Within r2SCAN+D3(BJ), purple plague (AuAl2) (Fm-3m) is found to have a volume of 18 Å³ per atom. As measured, it has a volume of 18.00 Å³/atom (diffraction).
trigonal Pd2CuSn (P3m1) was studied in GGA-PBEsol, where its density of states within about 0.2 eV of the Fermi level equals 0.479 states/eV per atom and its mean Fermi velocity equals 5.379 10⁵ m/s.
A two-dimensional structure of Ge3S4Se2 (at the lattice parameters of Sn3S4Se2) was studied in HSE06@PBE, where its calculated smallest direct gap equals 1.129 eV.
Within GGA-PBEsol, tetragonal Ba2ZrTaO6 (P4/mmm) (+1% [100] uniaxial strain) is found to have a volume of 14 Å³ per atom.
rhombohedral KYS2 (R-3m) (+1.5% [11-20] uniaxial strain) was studied in PET-OMat-S (machine-learned potential), where its volume equals 26 Å³ per atom. As measured, unstrained KYS2 (R-3m) has a volume of 25.54 Å³/atom (293 K, diffraction).
A two-dimensional structure of ordered Mo0.75W0.25Se2 was studied in r²SCAN, where its ionization energy equals 5.3 eV.
Within GGA-PBE, tetragonal CaTiO2S (P4/mmm) is found to have a bulk modulus of 119 GPa.
Within PBE+D3, cubic BP (F-43m) (at the lattice parameters of BAs) is found to have a hole mass (harmonic mean over directions) of 0.280 m_e.
orthorhombic Mo2C (-1% (001) biaxial strain) was studied in DFT-LDA, where its density of states within about 0.4 eV of the Fermi level equals 0.537 states/eV per atom, its energy relative to the unstrained cell equals 4.527 meV/atom and its mean in-plane stress, positive in tension equals -6.223 GPa.
Within MACE-MPA-0+D3(BJ) (machine-learned potential), tetragonal BaFCl (P4/nmm) (+1.5% (001) biaxial strain) is found to have a volume of 24 Å³ per atom. In the lab, unstrained BaFCl (P4/nmm) shows a volume of 23.25 Å³/atom (diffraction).
wurtzite AlAs (P63mc) was studied in GFN1-xTB (tight binding), where its shear modulus (Hill average) equals 27.42 GPa, its Young's modulus (Hill average) equals 72.38 GPa, its elastic constant C11 equals 106.0 GPa, its elastic constant C12 equals 54.07 GPa, its elastic constant C13 equals 37.44 GPa and its elastic constant C33 equals 134.2 GPa. Experiment gives AlAs (F-43m) a shear modulus of 42.4 GPa and a Young's modulus of 116 GPa.
tetragonal Pb2FeNbO6 (P4/mmm) (biaxially strained by +1.6% in the (001) plane, cell otherwise fixed) was studied in MACE-MPA-0 (machine-learned potential), where its energy relative to the unstrained cell equals 7.893 meV/atom and its mean in-plane stress, positive in tension equals 5.670 GPa.